First-principles data

compound  symmetry  case  theory  remark  result  experiment
MnPt₅  Cmmm  -  DFT-LDA  doubtful: it includes the strain energy of another functional's geometry  E_f -0.14 eV/atom  -
gamma-Ba₄Ta₂O₉  P6₃/m  -  DFT-LDA  doubtful  effective mass of electrons 0.64 m0  -
Sr₄CuAuSb₂  P4/mmm  -  HSE  -  effective mass of electrons 0.17 m0  -
Mg₃Pt₃Zn₂  Immm  -  r²SCAN  -  maximum first-shell bond length around magnesium 2.910 Å  -
Ag2CuIn2  C2/m  -  PET-OMat-S (machine-learned potential)  -  E_f 0.02 eV/atom  -
Ag₂TiS₃  Cmc2₁  -  HSE  -  theoretical energy band gap 1.50 eV  -
U₂Ni₂In  P4/mbm  (001) biaxial strain, ε = +0.8%  GGA-PBEsol  -  atomic volume 18.2 Å³ per atom  -
MoAu₃  R3̄m  -  HSE  -  min. optical phonon freq. at Γ (imag. as negative) 38.15 cm⁻¹  -
LaIrGe₂  Cmcm  -  DFT-LDA  -  D(E) averaged from about 0.2 eV below to about 0.2 eV above EF 0.527 states/eV per atom  -
Y₄InGaN₂  P6̄m2  -  GGA-PBEsol  -  B0 93 GPa  -
Mg₃In₂Sn₃  Immm  -  r²SCAN  -  theoretical energy band gap 0.00 eV  -
CsCoS₂  R3m  in the CsIrS₂ lattice  PBEsol+SOC  -  directional harmonic mean hole mass ⟨1/mh*⟩⁻¹ 2.129 m0  -
K₂FeFCl₄  P4/mmm  -  SevenNet-0 (machine-learned potential)  not the ground state; without LO-TO splitting  highest optical phonon frequency at Γ 347 cm⁻¹  -
Ti₂TaVN₂  P4mm  (100) biaxial strain, ε = -1.5%  GGA-PBEsol  -  theoretical energy band gap 0.00 eV  -
silver indium telluride  P3m1  -  GGA-PBEsol  -  density 5.973 g/cm3; average nearest-neighbor distance 2.739 Å; a 4.559 Å; unit-cell edge length c 7.383 Å; avg. NN distance at the Te site (4 neighbors) 2.797 Å  AgInTe2 (chalcopyrite, I-42d): density 6.12 g/cm³ (X-ray)
YScO3  Pnma  -1% uniaxial strain along [001]  r²SCAN  -  atomic volume 12.3 Å³ per atom  -
KZnP  P6̄m2  in the RbZnP lattice  HSE  -  elastic stiffness c33 42.45 GPa; elastic stiffness c44 8.87 GPa; Poisson's ratio νH in the Hill approximation 0.218; longitudinal sound velocity vl (polycrystalline) 4.542 km/s; polycrystalline shear wave velocity 2.727 km/s; Debye temperature derived from elastic moduli 300.8 K  -
Tl₂SCl₄Br₂  I4/mmm  -  GGA-PBEsol  -  B0 20 GPa  -
stannite CZTSe  -  -  LAK  doubtful: it includes the strain energy of another functional's geometry  E_f -0.50 eV/atom  Cu2ZnSnSe4 (I-4): formation enthalpy -392 kJ/mol (calorimetry of direct synthesis from the elements)
anatase titanium dioxide  I4₁/amd  (001) biaxial strain, ε = +2%  GGA-PBEsol  -  a 3.849 Å; unit-cell edge length c 9.298 Å; density 3.851 g/cm3; average nearest-neighbor distance 1.958 Å; minimum first-shell distance around Ti 1.958 Å; maximum first-shell bond length around titanium 1.963 Å  unstrained TiO2 (anatase, I41/amd): a = 3.784, c = 9.507 Å, density 3.89 g/cm³
PbZrS₃  Pm3̄m  -  LDA (VWN)  doubtful  directional harmonic mean hole mass ⟨1/mh*⟩⁻¹ 0.774 m0  -
Rb₂KAu₃Bi₂  R3̄m  -  HSE  -  theoretical Eg (direct) 1.670 eV  -
BaTa₂S₆  C2/m  (100) biaxial strain, ε = +2%  r²SCAN  doubtful  directional harmonic mean hole mass ⟨1/mh*⟩⁻¹ 0.619 m0  -
AgBiSiSe₄  I4̄  -  r²SCAN  -  E_f -0.33 eV/atom  -
Sc₄Co₃  R3̄m  in the Sc₄Ir₃ lattice  AM05  -  D(E) averaged from about 0.2 eV below to about 0.2 eV above EF 0.726 states/eV per atom  -
WCu3Al2  P63/mmc  -  WC  -  D(E) averaged from about 0.4 eV below to about 0.4 eV above EF 0.462 states/eV per atom  -
Hf₃TiO₈  Cmmm  in the Hf₃ZrO₈ lattice  evGW0@r²SCAN  -  theoretical Eg (direct) 3.492 eV  -
In₃P₂Sb  I4/mmm  P = 3 GPa  HISS  -  theoretical energy band gap 0.00 eV  -
Mg₂Zn₄Se₅Te  Cm  +2% (100) biaxial strain, out-of-plane dimension fixed  HSE  -  theoretical Eg (direct) 1.970 eV; energy difference ΔE with respect to the unstrained lattice 7.291 meV atom⁻¹; mean in-plane stress σ∥ (positive = tensile) 2.381 GPa  -
SbNiF₆  R3̄  P = 3 GPa  GGA-PBEsol  -  magnetic moment 0.16 μB/atom  -
GaAl2P3  P3m1  +1.6% uniaxial strain along [0001]  DFT-LDA  -  theoretical Eg (direct) 1.979 eV  -
SiN2  Pa-3  -  r²SCAN  -  atomic volume 7.3 Å³ per atom  -